Computed values

TlAlO2 in Fd-3m by r2SCAN meta-GGA -> average volume per atom 16.0 Å3/atom; vs measured: TlAlO2 (R-3m): volume = 14.90 Å³/atom (diffraction)
Rb2NaMnF6 in I4/mmm by r2SCAN+U -> average volume per atom 15.0 Å3/atom; vs measured: volume = 15.15 Å³/atom (diffraction)
ikunolite (Bi4S3) in R-3m by r2SCAN+rVV10 -> average volume per atom 28.5 Å3/atom; vs measured: volume = 27.83 Å³/atom (diffraction)
Mg2GeSiN4 in Pmn2_1 by r2SCAN meta-GGA -> average volume per atom 11.1 Å3/atom
RbY2CuS4 in Cmcm by r2SCAN meta-GGA -> average volume per atom 23.4 Å3/atom
SnTa3S6 in P6_3/mcm by r2SCAN meta-GGA -> average volume per atom 21.2 Å3/atom
Mg2FeH6 in Fm-3m by r2SCAN meta-GGA -> average volume per atom 7.1 Å3/atom; vs measured: volume = 7.38 Å³/atom (diffraction)
HfTi2N4 in Cmcm by r2SCAN meta-GGA -> average volume per atom 10.3 Å3/atom
Sr2CoTaO6 in Fm-3m by r2SCAN+U -> average volume per atom 11.7 Å3/atom
double perovskite Sr2AlTaO6 by r2SCAN meta-GGA -> average volume per atom 11.8 Å3/atom
RbNaMgP2O7 in Cmc21 by r2SCAN meta-GGA -> average volume per atom 15.4 Å3/atom; vs measured: RbNaMgP2O7 (Pna21): volume = 15.06 Å³/atom (298 K, diffraction)
SrCaZnAsP in Cmc21 by r2SCAN meta-GGA -> average volume per atom 24.1 Å3/atom